DFT results

Within r²SCAN+rVV10, Ta2BCl2 (space group No. 164) is found to have an energy of formation of -1.20 eV per atom.
Ca2PtRhO6 (space group P21/c) was studied in r2SCAN, where its calculated band gap equals 0.45 eV.
MgFeV2O8 (space group No. 2) was studied in r²SCAN+U, where its largest atomic moment equals 3.35 μB, its magnetisation equals 0.00 T and its lead of parallel spins over the best other order equals -10.3 meV per magnetic atom.
Within r²SCAN+rVV10, PbSnTe2 (space group No. 26) is found to have a volume of 33.0 Å³ per atom.
Ni3Fe9O16 (space group No. 3) was studied in r²SCAN+U, where its energy of formation equals -1.60 eV per atom.
LiMn3O2F3 (space group No. 5) was studied in r²SCAN+U, where its energy of formation equals -2.50 eV per atom.
Measurements on BeSO4 (α, I-4) find a formation enthalpy of -288.05 kcal/mol (298 K). Within r2SCAN, BeSO4 (space group I-43d) is found to have an energy of formation of -1.95 eV per atom.
Within r²SCAN+rVV10, KCu3O4 (space group No. 123) is found to have a shear modulus of 31 GPa and a Young's modulus of 81 GPa.
In experiments on SnSe (Fm-3m), the volume is 27.27 Å³/atom (diffraction). Within r2SCAN, SnSe (space group No. 59) is found to have a volume of 27.7 Å³ per atom.
Within r²SCAN+rVV10, Sn2ClF7 (space group P-4m2) is found to have a volume of 16.7 Å³ per atom.
Within r²SCAN+rVV10, Cs3(OH)3·2H2O (space group No. 8) is found to have an energy of formation of -1.35 eV per atom.
MnVCl5 (space group C2/m) was studied in r²SCANh, where its net moment equals 1.00 μB per atom.